DFT results

[DFT-PBEsol] PbGe2SSe2 (P3m1): cell volume per atom = 23 Å3/atom
[vdW-DF-cx] rhombohedral CuAg (R-3m, No. 166), uniaxial strain ∥ [0001]: +1.5%: cell volume per atom = 14 Å3/atom
[PET-OMat-S (machine-learned potential)] rhombohedral AlNi3Mn2S8 (R-3m, No. 166): cell volume per atom = 17 Å3/atom
[PET-OMat-S (machine-learned potential)] γ′-Co3Al, -1.5% isotropic strain within the (001) plane: cell volume per atom = 11 Å3/atom
[SevenNet-0 (machine-learned potential)] cubic GaVF3 (Pm-3m, No. 221), -2% isotropic strain within the (001) plane: cell volume per atom = 15 Å3/atom
[PET-OMat-S (machine-learned potential)] orthorhombic ZnCd2SSe2 (Cmc21, No. 36), uniaxial strain ∥ [100]: +1.2%: cell volume per atom = 26 Å3/atom
[DFT-PBEsol] rhombohedral Ga2NiCo4Ir (R-3m, No. 166): cell volume per atom = 12 Å3/atom
[PET-OMat-S (machine-learned potential)] tetragonal InZrSc2 (P4/mmm, No. 123): cell volume per atom = 23 Å3/atom
[DFT (LDA)] CrAl2 (P6/mmm): cell volume per atom = 13 Å3/atom
[r²SCAN-L] Zr3Nb3Ir2 (Pmm2): cell volume per atom = 18 Å3/atom
[DFT (LDA)] Hf2ZrMo3N6 (P-62m): cell volume per atom = 11 Å3/atom
[PET-MAD-S 1.6 (machine-learned potential)] monoclinic Zn3Sr3SeTeS4 (C2, No. 5): cell volume per atom = 24 Å3/atom
[DFT (r2SCAN)] trigonal HfRu2VN4 (P3m1, No. 156): cell volume per atom = 10 Å3/atom
[rVV10] monoclinic C4MnNS5 (C2/c, No. 15): cell volume per atom = 22 Å3/atom
[PET-OMat-S (machine-learned potential)] hexagonal BiBaLi (P63/mmc, No. 194): cell volume per atom = 34 Å3/atom
[DFT-PBEsol] monoclinic Hg4ZnMgS6 (Cm, No. 8): cell volume per atom = 24 Å3/atom
[vdW-DF3-opt2] tetragonal TiSn2O4 (P42/mbc, No. 135): cell volume per atom = 15 Å3/atom
[GFN1-xTB (tight binding)] Pb7STe6 (R-3m), at 8 GPa: cell volume per atom = 27 Å3/atom
[vdW-DF3-opt1] Hf2PtS4Te2 (P3m1): cell volume per atom = 23 Å3/atom
[PET-OMat-S (machine-learned potential)] cubic Y4Ge3 (I-43d, No. 220), at p = 1.5 GPa: cell volume per atom = 24 Å3/atom
[DFT-PBEsol] hexagonal AlLi2Ca (P63/mmc, No. 194): cell volume per atom = 22 Å3/atom
[DFT-PBEsol] monoclinic Cs4Se2TeS3 (Cc, No. 9), ordering with P1 symmetry, 62% of pairs unlike: cell volume per atom = 35 Å3/atom
[rev-vdW-DF2] β-lead monoxide: cell volume per atom = 20 Å3/atom [experiment: volume 19.08 Å³/atom (diffraction)]
[DFT-PBEsol] monoclinic Ta2SnSe4 (C2/m, No. 12): cell volume per atom = 22 Å3/atom